Computed values

## SnSb₂Te₄, 2D slab
LDA results
a-axis length: 4.264 Å
out-of-plane distance between the outermost atoms: 10.95 Å

## CoSe (P-3m1)
r2SCAN results
near-Fermi-level density of states (DOS, window half-width ≈ 0.4 eV): 0.760 states/eV per atom

## elemental antimony, film with its surfaces parallel to the (112̄0) planes, thickness ≈ 11 Å, Bi substituted for the outermost Sb
PBE results
vacuum work function: 4.0 eV

## rhombohedral FeCoSi₄ (#166)
SevenNet-l3i5 (machine-learned potential) results
lowest zone-center optical phonon frequency (negative if imaginary): 88.84 cm⁻¹

## orthorhombic antimony(III) selenide (#62)
PBE+D3 results
remark: doubtful: it includes the strain energy of another functional's geometry
ΔHf: -0.3 eV per atom
experiment: formation enthalpy -30.5 kcal/mol (298 K, high-temperature calorimetry)

## rhombohedral ordered Sn₀.₅Ge₀.₅ (#166), neutral germanium vacancy, 28-atom simulation cell
revPBE results
near-Fermi-level density of states (DOS, window half-width ≈ 0.4 eV): 0.279 states/eV per atom

## rhombohedral indium trifluoride (#167), lead-for-indium substitution, 1 of 8 replaced
rVV10 results
remark: doubtful: it includes the strain energy of another functional's geometry
substitution energy E_sub: 2.0 eV

## (112̄0)-oriented trigonal ordered Mg₀.₅Zn₀.₅O surface (#156), 9.8 Å slab
PBE results
theoretical direct band gap: 2.147 eV
experiment: Mg0.5Zn0.5O (alloy, P63mc): band gap 4.5 eV (film)

## orthorhombic RuCu₂Al₃ (#51), gallium-for-aluminum substitution (next to 6 Al, 4 Cu and 4 Ru), 1 of 12 replaced
PBEsol results
near-Fermi-level density of states (DOS, window half-width ≈ 0.4 eV): 0.315 states/eV per atom

## (1 0 0)-oriented monoclinic PdAg₂ surface (#12), 12.7 Å slab
EAM (force field) results
surface formation energy: 1.4 J/m^2

## monoclinic BiSbBr₆ (#5), 2D slab, N = 2 layers
PBE+D3(BJ) results
E_vac − E_VBM: 6.7 eV

## orthorhombic dilithium iron tetrachloride (#65)
r2SCAN results
remark: doubtful
near-Fermi-level density of states (DOS, window half-width ≈ 0.4 eV): 0.112 states/eV per atom
DOS spin polarization near EF: -100 %

## rhombohedral ordered Sn₀.₂Ge₀.₄Si₀.₄ (#160)
GFN1-xTB (tight binding) results
G_Hill: 28.49 GPa
isotropic Young's modulus in the Voigt–Reuss–Hill (VRH) scheme: 74.66 GPa
c11: 102.2 GPa
c12: 45.70 GPa
c13: 41.75 GPa
c33: 130.4 GPa

## (0 0 1)-oriented tetragonal Ti₂Ag surface (#139), 11.8 Å slab
PET-OMat-S (machine-learned potential) results
surface formation energy: 2.5 J/m^2

## GeBiSbTe4 (R3m), sheet, 1 layer
r²SCAN+rVV10 results
remark: doubtful
E_vac − E_VBM: 4.8 eV

## (101̄0)-oriented wurtzite aluminium arsenide surface (#186), 6.9 Å slab
HSE06@PBE results
E_vac − E_VBM: 5.8 eV
experiment: AlAs (F-43m): ionisation energy 6 eV

## trigonal H₂CdO₂ (#164)
r²SCAN+D3(BJ) results
harmonic mean of the directional hole effective masses: 1.151 m0

## beta-brass (CuZn) (#221)
optB88-vdW results
ΔHf: -0.1 eV per atom
experiment: formation enthalpy -23.9 kJ/mol

## (0 0 1)-oriented tetragonal TiGeO₄ surface (#88), 7.7 Å slab
HSE06 results
theoretical band-gap energy: 4.5 eV

## rocksalt scandium(III) nitride (#225)
rSCAN results
theoretical band-gap energy: 0.4 eV
experiment: band gap 0.9 eV

## orthorhombic Te₆O₁₁Br₂ (#63)
PBE+D3(BJ) results
a-axis length: 11.75 Å
lattice constant b: 6.911 Å
unit-cell parameter c: 15.60 Å
experiment: a = 11.816, b = 6.88, c = 15.823 Å (diffraction, on the paper's own axes)

## Li3Ag2F5 (Immm)
PBEsol results
ΔHf: -2.1 eV per atom

## trigonal NaBaBi (#157), neutral sodium self-interstitial, 27-atom simulation cell
PBEsol+D3(BJ) results
remark: doubtful
net spin magnetic moment per cell: 0.000 Bohr magnetons
largest local magnetic moment (spin contribution): 0.000 Bohr magnetons

## (1 1 0)-oriented tetragonal PtNiSi₂ surface (#99), 9.2 Å slab
LDA results
vacuum work function: 5.1 eV

## rocksalt magnesium monoxide
r²SCAN+D4 results
theoretical direct band gap: 5.768 eV
experiment: band gap 7.8 eV

## trigonal HfZrSSe₃ (#156), neutral hafnium self-interstitial, (0001) biaxial strain ε = +0.75%, 24-atom cell, relative to the pure elements
rSCAN results
remark: doubtful: it includes the strain energy of another functional's geometry
E_f: -1.3 eV

## orthorhombic Ga₂AlP₃ (#44), sulfur-for-phosphorus substitution (next to 1 Al and 3 Ga), dopant: S, 16.7%
r2SCAN results
a-axis length: 3.888 Å
lattice constant b: 11.49 Å
unit-cell parameter c: 5.479 Å
mean dopant–neighbour distance over the 4 closest atoms: 2.438 Å
relative variation of the volume per atom: 0.340 %

## hcp scandium (#194)
r2SCAN results
a-axis length: 3.329 Å
unit-cell parameter c: 5.192 Å
D_calc: 2.997 g/cc
mean nearest-neighbour distance: 3.230 Å
mean Sc–neighbor distance (12 nearest neighbors): 3.279 Å
experiment: a = 3.309, c = 5.256 Å (hcp), density 2.99 g/cm³ (hexagonal, 298 K)

## α-AgF2 (Pbca), sheet, 1 layer
r²SCAN+D3(BJ) results
mean nearest-neighbour distance: 2.085 Å
out-of-plane distance between the outermost atoms: 1.829 Å
a-axis length: 3.772 Å
lattice constant b: 5.934 Å

## cubic ordered ZnSe₀.₂₅S₀.₇₅ (#215)
PET-MAD-S 1.6 (machine-learned potential) results
ω_max(Γ) of the simulation cell: 306.9 cm⁻¹
energy of mixing ΔE_mix (reference states: ZnS and ZnSe, both in space group F4̄3m): 8.510 meV per atom

## hexagonal boron nitride (#187)
rev-vdW-DF2 results
a-axis length: 2.511 Å
unit-cell parameter c: 6.479 Å
experiment: a = 2.504, c = 6.674 Å (α-BN, graphite type)

## rock-salt LiCl (Fm-3m), (001) surface, 7.7 Å film
PBEsol results
E_vac − E_VBM: 7.0 eV